| compound | space group | system | theory | remark | result | lab value |
|---|---|---|---|---|---|---|
| ZrPdSi2 | P4/mmm | - | PBE | - | lowest q = 0 optical phonon frequency ν_opt (minus sign if imaginary) 35.00 cm-1 | - |
| NbWO4 | Cmmm | - | PET-MAD-S 1.6 (machine-learned potential) | - | volume 11.4 Å^3/atom | - |
| L12 Pt3Cd | - | - | PBE | doubtful | density ρ 17.56 g/cm3 | - |
| TaW3S4Se4 | P3m1 | - | LDA | - | near-Fermi-level density of states (DOS, window half-width ≈ 0.4 eV) 0.192 states/eV per atom | - |
| Ge2N2O | I4/mmm | external pressure of 4.5 GPa | PBEsol | - | near-Fermi-level density of states (DOS, window half-width ≈ 0.2 eV) 0.122 states/eV per atom | - |
| NaAg3O2 | R-3m | external pressure of 7.5 GPa | SevenNet-0 (machine-learned potential) | doubtful: it relaxed to a cell whose proportions differ from the given one's by over 8% | volume 17.1 Å^3/atom | NaAg3O2 (Ibam) at ambient pressure: volume = 16.00 Å³/atom (diffraction) |
| Ge2C3 | R3m | biaxially strained by -3% in the (0001) plane, cell otherwise fixed | rVV10 | doubtful | near-Fermi-level density of states (DOS, window half-width ≈ 0.2 eV) 0.149 states/eV per atom | - |
| Mg6ZnSe7 | R-3m | - | PW91 | - | computed band gap 1.19 eV | - |
| ZrTi5N6 | C2/m | +0.5% uniaxial strain along [100] | MS2 | - | near-Fermi-level density of states (DOS, window half-width ≈ 0.4 eV) 0.401 states/eV per atom | - |
| W3ZrSi5 | Cm | - | r2SCAN | - | density ρ 9.649 g/cm3; average nearest-neighbor distance 2.566 Å; cell length a 9.005 Å; length of lattice vector b 3.313 Å; unit cell dimension c 9.384 Å; lattice parameter β (conventional cell) 105.7 deg | - |
| InGa2Al3As6 | Cm | - | PBEsol | - | volume 23.8 Å^3/atom | - |
| Hf2NbMoN4 | P3m1 | ε_biax = +0.8% in the (0001) plane | PBE | - | cell length a 3.030 Å; unit cell dimension c 11.48 Å; density ρ 10.95 g/cm3; average nearest-neighbor distance 2.255 Å; shortest Hf–X distance (X in the first shell) 2.259 Å; longest Hf bond length in the first coordination shell 2.284 Å | - |
| In3P2As | P3m1 | - | MACE-MPA-0 (machine-learned potential) | - | shear modulus (VRH average) 25.50 GPa; Young's modulus (Voigt–Reuss–Hill average) 67.40 GPa; elastic modulus C11 104.1 GPa; elastic modulus C12 46.12 GPa; elastic modulus C13 39.05 GPa; elastic modulus C33 110.8 GPa | - |
| 1T-HfS2 | P-3m1 | - | GW (G0W0 from PBE) | - | computed band gap 1.81 eV | band gap = 2.0 eV (1T layered) |
| ordered Sn0.125Ge0.75Si0.125 | Cm | ε_biax = -1.5% in the (001) plane | PBEsol | - | computed band gap 0.00 eV | - |
| diamond-cubic Ge | Fd-3m | - | GFN1-xTB (tight binding) | - | volume 24.4 Å^3/atom | volume = 22.63 Å³/atom (298 K, diffraction) |
| MgCd2S2Se | P3m1 | - | PBE | - | volume 26.3 Å^3/atom | - |
| InGaAlP3 | Cm | -3% uniaxial deformation along [010] | PBE | - | directionally averaged hole effective mass (harmonic mean) 0.249 m0; energy difference ΔE with respect to the unstrained lattice 7.457 meV atom⁻¹; applied uniaxial stress (σ > 0 for tension) -3.537 GPa | - |
| SrLaScO4 | I4mm | - | PBEsol | - | computed band gap 3.29 eV | - |
| NbN | I41md | - | PBEsol | - | bulk modulus B0 339 GPa | NbN (hexagonal epsilon-NbN, P63/mmc): bulk modulus = 373.3 GPa (ceramic, 300 K, ultrasonic interferometry) |
| B2 LuAu | - | ε_biax = -1% in the (111) plane | PBE | - | volume 21.9 Å^3/atom | unstrained LuAu (Pm-3m): volume = 21.35 Å³/atom (diffraction) |
| PbMgO2 | P4mm | - | LDA | - | volume 16.7 Å^3/atom | - |
| ordered MnSi0.5Ge0.5 | P21 | sheared by +3.38% between the [100] and [010] axes | PBE | - | average nearest-neighbor distance 2.329 Å; shortest Mn–X distance (X in the first shell) 2.278 Å; longest Mn bond length in the first coordination shell 2.912 Å | - |
| ScSb3Se2Te4 | R3m | - | MACE-MPA-0+D3(BJ) (machine-learned potential) | - | shear modulus (VRH average) 17.42 GPa; Young's modulus (Voigt–Reuss–Hill average) 44.37 GPa; elastic modulus C11 64.87 GPa; elastic modulus C12 20.28 GPa; elastic modulus C13 21.17 GPa; elastic modulus C33 43.64 GPa | - |